Computed values

BaAlSi in P63/mmc | r²SCAN+rVV10 | average volume per atom 28 Å³/atom
TiTaSe4 in Cm | r²SCAN+rVV10 | average volume per atom 22 Å³/atom
LuPd2Ge2 in I4/mmm | r²SCAN+rVV10 | average volume per atom 18 Å³/atom
TbNiSi2 in Cmcm | DFT-r2SCAN | average volume per atom 16 Å³/atom; vs expt.: volume = 16.24 Å³/atom (diffraction)